Formula & Space group & System & Method & Remark & Result & measured \\
\hline
Cs4TlCl5 & I4 & (110) surface, 15.1 Å film & r²SCAN & - & computed smallest direct gap 4.588 eV & - \\
WMoS2Te2 & P2/m & - & HSE06+D3 & - & computed smallest direct gap 1.704 eV & - \\
In4GaP4As & Imm2 & - & HSEsol & - & computed smallest direct gap 1.153 eV & - \\
Zr$_{5}$Te$_{4}$ (001) surface & I4/m, tetragonal & 3.8 Å slab & HISS & doubtful: the gap is so narrow that the bands may be crossed or inverted & computed smallest direct gap 0.118 eV & - \\
InSbSe & Cm, monoclinic & - & r2SCAN+rVV10 & - & computed smallest direct gap 1.598 eV & - \\
In$_{2}$AlAs$_{3}$ (10$\bar{1}$0) surface & P6$_{3}$mc, hexagonal & 10.9 Å slab & HSE06 & - & computed smallest direct gap 1.422 eV & - \\
LaCuO3 & Pbcm & - & sX-LDA & - & computed smallest direct gap 2.772 eV & - \\
HfTiS$_{2}$Se$_{2}$ & C2/m, monoclinic & 2D sheet, N = 4 layers & HSE06+D3 & - & computed smallest direct gap 0.705 eV & - \\
Pb$_{2}$HgS$_{2}$I$_{2}$ (010) surface & C2/m, monoclinic & 8.9 Å slab & HISS & - & computed smallest direct gap 3.463 eV & - \\
Ca$_{3}$HfZr$_{2}$N$_{6}$ (100) surface & C2/m, monoclinic & 21.1 Å slab & HSEsol & - & computed smallest direct gap 1.383 eV & - \\
SnHgS$_{2}$ & R$\bar{3}$m, rhombohedral & - & HSE06 & - & computed smallest direct gap 1.118 eV & - \\
Hf$_{4}$S$_{7}$Se & Cm, monoclinic & 2D sheet, N = 2 layers & r2SCAN+rVV10 & - & computed smallest direct gap 1.368 eV & - \\
LiTaIrAl & F$\bar{4}$3m, cubic & - & r2SCAN+SOC & - & computed smallest direct gap 1.535 eV & - \\
gamma-PdCl$_{2}$ & - & 2D sheet, N = 4 layers & HSE06 & - & computed smallest direct gap 2.384 eV; hole effective mass m$_{h}$* harmonically averaged over directions 1.303 m0 & - \\
GeS2 & Fdd2 & (010) surface, 9.4 Å film & PBEsol & - & computed smallest direct gap 1.700 eV & - \\
K$_{2}$CuNbSe$_{4}$ (010) surface & Fddd, orthorhombic & 13.4 Å slab & HSE06 & - & computed smallest direct gap 2.265 eV & - \\
MgBeSe$_{2}$ (010) surface & Cm, monoclinic & 3.8 Å slab & HISS & - & computed smallest direct gap 4.672 eV & - \\
RbAgS$_{3}$ (001) surface & C2/c, monoclinic & 3.5 Å slab & PBEsol & - & computed smallest direct gap 2.253 eV & - \\
beta-OsP$_{4}$ (001) surface & - & 11.7 Å slab & TASK & - & computed smallest direct gap 0.817 eV & bulk OsP4 (h, triclinic, P-1): band gap 0.6 eV (powder, 450 to 500 K, thermal gap, twice the resistivity activation energy, resistivity vs temperature) \\
BaPb$_{2}$C$_{2}$O$_{6}$F$_{2}$ & R$\bar{3}$m, rhombohedral & 2D sheet, N = 2 layers & PBEsol & - & computed smallest direct gap 3.901 eV & - \\
12H-CdI2 & P-3m1 & sheet, 1 layer & r2SCAN+D4 & - & computed smallest direct gap 3.131 eV & CdI2 (P63mc): smallest direct gap 3.8 eV (at an unstated temperature, by optical reflectivity, on a single crystal) \\
MgBe$_{2}$Zn$_{2}$S$_{5}$ (11$\bar{2}$0) surface & R3m, rhombohedral & 5.5 Å slab & HSE06 & - & computed smallest direct gap 3.639 eV & - \\
Pb$_{3}$ZnSTe$_{3}$ (010) surface & Amm2, orthorhombic & 11.8 Å slab & HSEsol & - & computed smallest direct gap 1.799 eV & - \\
Ta2NbO6 & P42/mnm & (100) surface, 9.9 Å film & LDA & - & computed smallest direct gap 0.228 eV & - \\
PbSe (10$\bar{1}$0) surface & P6$_{3}$/mmc, hexagonal & 14.6 Å slab & optB86b-vdW & - & computed smallest direct gap 0.243 eV & bulk PbSe (rocksalt, Fm-3m): smallest direct gap 0.29 eV (300 K, direct) \\
Na6AsBi & P-6m2 & (11-20) surface, 10.5 Å film & HSE06 & - & computed smallest direct gap 0.547 eV & - \\
Ga$_{2}$Al$_{3}$As$_{4}$Sb (010) surface & Imm2, orthorhombic & 6.1 Å slab & HSE06 & - & computed smallest direct gap 0.968 eV & - \\
Cu$_{2}$HgGeSTe$_{3}$ & Cm, monoclinic & - & HSE06 & doubtful & computed smallest direct gap 0.479 eV & - \\
PtSnTe (100) surface & Pca2$_{1}$, orthorhombic & 6.5 Å slab & HSE06 & doubtful & computed smallest direct gap 0.490 eV & - \\
Li$_{2}$CaBr$_{4}$ (110) surface & C2/m, monoclinic & 8.1 Å slab & LDA & - & computed smallest direct gap 4.254 eV & - \\
antifluorite Mg$_{2}$Ge (110) surface & Fm$\bar{3}$m, cubic & 11.2 Å slab & HISS & - & computed smallest direct gap 0.841 eV & bulk Mg2Ge (Fm-3m): smallest direct gap 1.64 eV \\
FeSbTe & P2$_{1}$/c, monoclinic & - & HSE06 & - & computed smallest direct gap 1.070 eV & - \\